crystal	space group	case	theory	remark	result	experiment
zinc-blende ZnSe	F-43m	-	r²SCAN+D3(BJ)	-	volume 22.2 Å³/atom	volume = 22.76 Å³/atom (diffraction)
GeSSe	Cc	-	DFT (PBE)	-	calculated largest gap near EF 1.851 eV; calculated energy gap between occupied and unoccupied states 1.851 eV	-
GeMoSi(110) surface	I4mm	d_slab = 4.6 Å	DFT-LDA	-	electronic DOS in a window of about ±0.2 eV centered on the Fermi energy 0.750 states/eV per atom	-
Y2O2Se	P-3m1	neutral Y vacancy, 30-atom cell, from the pure elements	AM05	doubtful: it includes the strain energy of another functional's geometry	formation energy 10.06 eV	-
cadmium fluoride CdF2	I4/mmm	(001) biaxial strain, ε∥ = -1.2%	DFT (PBEsol)	-	a 3.761 Å	-
potassium phosphide K3P	P6_3/mmc	(0001) slab, d_slab = 20.3 Å	HSE06@PBE	-	calculated E_gap 0.80 eV	-
GeSb2Se4	-	neutral Ge-on-Se antisite (Ge(Se)) (site 4 of 4) in a sheet, supercell of 28 atoms	vdW-DF2	doubtful	electron work function 5.19 eV	-
L21 MnNi2Sn(110) surface	-	d_slab = 8.4 Å	DFT (PBEsol)	-	electronic DOS in a window of about ±0.2 eV centered on the Fermi energy 0.637 states/eV per atom; spin polarisation near the Fermi level -28.91 %; maximum local spin moment 3.682 μB	-
lithium indium telluride LiInTe2	P3m1	-	PBE+D3(BJ)	doubtful: it includes the strain energy of another functional's geometry	heat of formation -0.51 eV/atom	-
iron nickel boride FeNiB2	Pmn2_1	(100) slab, d_slab = 7.7 Å	DFT (PBE)	doubtful	E_surf 2.98 J/m2	-
Sb2SSeTe	R3m	sheet, 1 layer	LAK	-	calculated E_gap 1.27 eV	-
B1 InN(001) surface	-	d_slab = 4.6 Å	DFT (PBE)	-	electronic DOS in a window of about ±0.2 eV centered on the Fermi energy 0.098 states/eV per atom	-